Computed values

MgHf3B8 [P6/mmm, #191]; phonons alone in r²SCAN, at 300 K; electronic mean free path ℓ at T = 300 K calculated with r²SCAN 37.2 nm
open-framework silicon (Si24) [Cmcm, #63]; DFT-r2SCAN; ρ 2.25 g/cm3; E_compound − E_competing phases 48 meV atom⁻¹; energy of cohesion 4.62 eV/atom [experiment: density 2.163 g/cm³ (Si24); Si (Fd-3m): cohesive energy 4.64 eV per atom (at 0 K)]
Al2Si5As2 [P3m1, #156]; Boltzmann transport at a constant relaxation time (r²SCAN's bands fitted to HSE06's, with spin-orbit coupling); thermopower at 300 K for electron doping of 10²⁰ cm⁻³ within the constant scattering time approximation -131 μV K⁻¹; hole conductivity effective mass m*_c (p = 10²⁰ cm⁻³, T = 300 K) 1.28 m_0; Seebeck coefficient at 300 K and a hole concentration of 10²⁰ cm⁻³ in the constant relaxation time approximation 127 μV K⁻¹; ratio of the maximum n-type power factor along the best axis to the worst-axis power factor at the same carrier concentration and 300 K 1000; thermoelectric power factor (PF) anisotropy ratio, best/worst axis, with hole doping optimised for the best axis (T = 300 K) 10.7; n-type N_v*K* at 300 K and a carrier density of 10²⁰ cm⁻³ 5.0
BST50 [P4/mmm, #123]; r²SCAN with the gap of HSE06, with independent particles; extinction coefficient κ of the film at a wavelength of 532 nm 0.00; optical constant n of the film at a wavelength of 532 nm 2.39
chalcopyrite silver aluminum diselenide; DFT-r2SCAN; average volume per atom 24.6 Å³/atom [experiment: volume 23.83 Å³/atom (diffraction)]
Ta8MoGa2Sn [P42/mmc, #131], (201) facet; DFT-r2SCAN; surface energy γ 2.38 J/m²
SmBiV2W2O12 [Pc, #7]; Boltzmann equation in r²SCAN+U; relative contribution of phonon coherences to the lattice thermal conductivity at 300 K (BTE, r2SCAN+U) 15.30 %; mean relative phonon linewidth at 300 K (r2SCAN+U) 2.1 %
rubidium niobate [Cc, #9]; DFT-r2SCAN; high-frequency dielectric constant 4.39; lowest zone-center optical phonon frequency 29 cm⁻¹; max. Gamma-point phonon frequency (incl. LO/TO splitting) 843 cm⁻¹; mean wavenumber of the polar vibrational modes 128 cm⁻¹
Cu2CdP8 [C2/c, #15]; Boltzmann equation in r²SCAN+rVV10 (remark: without scattering by electrons; metallic, and in good metals electrons carry most of the heat; the lattice part leaves out scattering by electrons, so may be too high); max-to-min anisotropy ratio of the phonon thermal conductivity at 300 K from r²SCAN BTE calculations 1.57; lattice thermal conductivity along the least conductive direction at 300 K (BTE, r2SCAN) 0.83 W/mK; κ_l,avg (300 K, phonon BTE, r2SCAN) 1.01 W/mK
Rh2Si3Te3 [R-3, #148]; HSEsol; calculated smallest direct gap 1.14 eV; calculated band gap including spin-orbit coupling 0.89 eV; ρ 6.75 g/cm3; E_compound − E_competing phases 21 meV atom⁻¹
InGa3N4 [I-42m], temperature: 300; DFT-r2SCAN; r2SCAN Boltzmann-transport lattice thermal conductivity κ_l along the best-conducting direction at 300 K 85.35 W/mK; isotopically pure average lattice thermal conductivity at 300 K (r2SCAN, BTE) 94.22 W/mK; four-phonon (4ph) share of scattering among the phonons responsible for heat transport at 300 K from the Peierls–Boltzmann equation in r2SCAN 4.0 %; MFP below which phonons contribute 50% of κ_lat at 300 K (r²SCAN, BTE) 250.9 nm; r2SCAN phonon thermal conductivity in the a direction at 300 K from Boltzmann transport theory 85.35 W/mK; κ_ph(300 K) parallel to b from the Peierls–Boltzmann equation at the r²SCAN level 85.35 W/mK [experiment: In0.25Ga0.75N (alloy, P63mc): thermal conductivity 2.8 W/(m K) (film, 608 nm, 295 K, time-domain thermoreflectance)]
WSb2O6 [Pmn21, #31]; a switching path (energies and Berry phases in r²SCAN); ideal polarisation reversal field 11.4 MV/cm
Cs4MgCd2BeAu4Te8 [C222, #21]; r²SCANh; net magnetization 0.00 μ_B/atom
BiHf4S3 [P-6m2, #187], spin-orbit: if heavy; the Boltzmann equation for a metal (r²SCAN, scaled by Ziman's formula, with PBEsol's spin-orbit correction); phonon contribution to the resistivity at 77 K from Ziman's formula with the r2SCAN functional and any spin-orbit coupling (SOC) correction 12.56 μΩ-cm
AuScS2 [R-3m, #166], temperature: 600, bands: hse06, carriers: holes, doping: 19; strained cells' levels (r²SCAN, without spin-orbit coupling); hole deformation potential 1.7 eV
TlNi3ScHf3Te8 [P3m1, #156]; DFT-r2SCAN; net magnetization 0.00 μ_B/atom
9R-BaRuO3 [R-3m]; DFT-r2SCAN (remark: the magnetic order is undecided); net magnetization 0.13 μ_B/atom [experiment: BaRuO3 (3C cubic perovskite, Pm-3m): saturation moment per atom 0.16 μB]
SrW6Br6Cl8 [R-3, #148], temperature: 300; DFT-HSE06; lattice contribution to the thermal conductivity at 300 K, maximum over all directions (Boltzmann transport, HSE06) 0.38 W/mK; directionally averaged lattice thermal conductivity κ_L of the isotopically pure crystal at 300 K from the HSE06 phonon BTE 0.38 W/mK; relative weight of the four-phonon channel in the scattering of phonons that carry heat, from HSE06-based Boltzmann transport at 300 K 26.4 %; phonon mean free path at 50% cumulative lattice thermal conductivity at 300 K (BTE, HSE06) 12.1 nm; κ_L along a at 300 K (HSE06, BTE) 0.38 W/mK; κ_lat along the b axis at 300 K from the phonon Boltzmann equation in HSE06 0.38 W/mK
Bi3O3S [R-3]; DFT-r2SCAN; calculated energy gap 0.00 eV
spinel cadmium gallate; DFT-HSE06; calculated energy gap 3.40 eV [experiment: band gap 3.5 eV (powder, diffuse reflectance)]
Bi4NiNb6Te10 [I-43m, #217]; r²SCAN+rVV10; net magnetization 0.00 μ_B/atom
Ca3As2O6 [P21/c, #14]; DFT-r2SCAN; average volume per atom 15.4 Å³/atom
HfWTe2 [P21/m, #11]; vdW-DF3-opt2; calculated energy gap 0.00 eV
CuAlSeS [I212121]; DFT-r2SCAN; calculated smallest direct gap 1.82 eV
Sc8Tc4Cu3Au [Pm-3m], spin-orbit: if heavy; the Boltzmann equation for a metal (on r²SCAN's electron-phonon coupling, with PBEsol's spin-orbit correction); intrinsic (phonon-limited) resistivity ρ_e-ph at T = 300 K (r²SCAN plus SOC correction, if any) 26.71 μΩ-cm; electrical resistivity due to phonon scattering at 300 K in the direction of highest conductivity (r²SCAN plus any spin-orbit coupling correction) 26.71 μΩ-cm; maximum-to-minimum directional resistivity ratio from r2SCAN with any spin-orbit coupling correction 1.00; electron MFP at 300 K (r²SCAN, incl. SOC correction if any) 12.5 nm; Drude relaxation time at 300 K 43.6 fs; electrical resistivity of a square nanowire 8 nm wide at 300 K (r2SCAN, with any SOC correction) 50.0 μΩ-cm
Ca3Y2C10 [C2/m]; DFT-r2SCAN; average volume per atom 14.9 Å³/atom
PtZrO4 [Cmmm, #65]; DFT-r2SCAN; shear modulus G 87 GPa; E-modulus 233 GPa
Sc7O2N5 [C2/m]; DFT-r2SCAN; reflectance contrast between polarisations at 633 nm 8 points; average interband ε_2 from 800 to 2500 nm 2.1; ⟨σ_abs⟩/V over the 700–1350 nm band for a small sphere in H₂O 39.5 μm² per μm³; ⟨σ_abs⟩/V over the 400–700 nm band for a small sphere in H₂O 6.5 μm² per μm³
HgZnTe2 [Pna21, #33]; AMSET without the carriers' screening of phonons (r²SCAN's bands fitted to HSE06's, with spin-orbit coupling); polar optical phonon (POP) fraction of intrinsic hole scattering at 600 K 95 %; AMSET peak σS² along the most favorable axis divided by σS² along the least favorable axis at equal p-type doping and 600 K 1.1; (S²σ)_max for hole doping along the highest-PF axis (AMSET, T = 600 K) 10.4 μW/(cm K²); AMSET electrical conductivity at 600 K for a hole concentration of 10¹⁹ cm⁻³ 29 S/cm; AMSET carrier mobility at a p-type doping level of 10¹⁹ cm⁻³ and T = 600 K 18 cm² V⁻¹ s⁻¹
antifluorite Be2Si, (111) facet; DFT-r2SCAN; electron work function 4.13 eV
Hf2Ir5Be2Al [P4/mbm, #127]; DFT-r2SCAN; calculated energy gap 0.00 eV
Sr6PbFe4O10Cl6 [P-4m2, #115], (001) facet; r²SCAN+U; surface energy γ 0.05 J/m²